zinc-blende CdS (F-43m)
functional: DFT-LDA
ΔEf: -0.69 eV atom⁻¹
measured: formation enthalpy = -148 kJ/mol, or -0.765 eV per atom (give or take 0.022, at 298 K, by oxide melt solution calorimetry)

monoclinic CuAl7 (C2/m, No. 12), -2.4% biaxial strain in the (001) plane
functional: DFT-LDA
DOS near EF (about ±0.2 eV): 0.361 states/eV per atom

monoclinic FeIrPtNi (P2/m, No. 10)
functional: DFT (PBEsol)
remark: not the ground state
atomic volume: 13.0 Å³/atom

tetragonal NiAl7 (I4/mmm, No. 139), +3.6% biaxial strain in the (001) plane
functional: DFT-LDA
DOS near EF (about ±0.2 eV): 0.333 states/eV per atom
average in-plane stress (tensile positive): 7.215 GPa

VW2CN2 (Cm), -3% biaxial strain in the (010) plane
functional: DFT (PBEsol)
atomic volume: 9.2 Å³/atom

orthorhombic RuTiS4 (Cmmm, No. 65)
functional: DFT (PBEsol)
DOS near EF (about ±0.2 eV): 0.618 states/eV per atom

tetragonal hafnium(IV) oxide, +3% biaxial strain in the (001) plane
functional: DFT (PBEsol)
remark: without LO-TO splitting
maximum zone-center phonon frequency (no LO-TO splitting): 645 cm^-1
measured: unstrained HfO2 (P21/c): highest zone-centre phonon = 773 cm⁻¹ (Raman scattering)

In2AlSb2As (P3m1)
functional: PET-OMat-S (machine-learned potential)
second-order elastic constant C44: 19.37 GPa

orthorhombic Ca3Fe2O5 (Immm, No. 71)
functional: PBE+U
atomic volume: 13.1 Å³/atom

orthorhombic dicesium oxide (Pnma, No. 62)
functional: r2SCAN+rVV10
remark: doubtful: it includes the strain energy of another functional's geometry
ΔE (vs. R-3m phase): 41.63 meV per atom

monoclinic TaPtS4 (P2/m, No. 10)
functional: PBE+D3(BJ)
DOS near EF (about ±0.2 eV): 0.557 states/eV per atom

double perovskite strontium copper tellurate, +2.4% biaxial strain in the (001) plane
functional: DFT (r2SCAN)
theoretical band gap: 0.17 eV

orthorhombic HfNb3Si4 (Pmmm, No. 47)
functional: DFT (PBE)
DOS near EF (about ±0.2 eV): 0.480 states/eV per atom

tetragonal Pb2HfTiO6 (P4mm, No. 99)
functional: DFT (PBEsol)
lowest q = 0 optical phonon frequency ν_opt (minus sign if imaginary): 38.40 cm^-1
mean high-frequency relative permittivity: 6.561
direction-averaged n(0): 2.561
double refraction (ne − no): -0.077

rhombohedral Ta3W2C5 (R-3m, No. 166), -1.5% biaxial strain in the (0001) plane
functional: DFT (PBEsol)
remark: doubtful
DOS near EF (about ±0.2 eV): 0.335 states/eV per atom

tetragonal Pb2F2ClBr (P4mm, No. 99), +3% uniaxial strain along [100], other dimensions held
functional: optB86b-vdW
reciprocal of the direction-averaged inverse hole effective mass: 1.326 m₀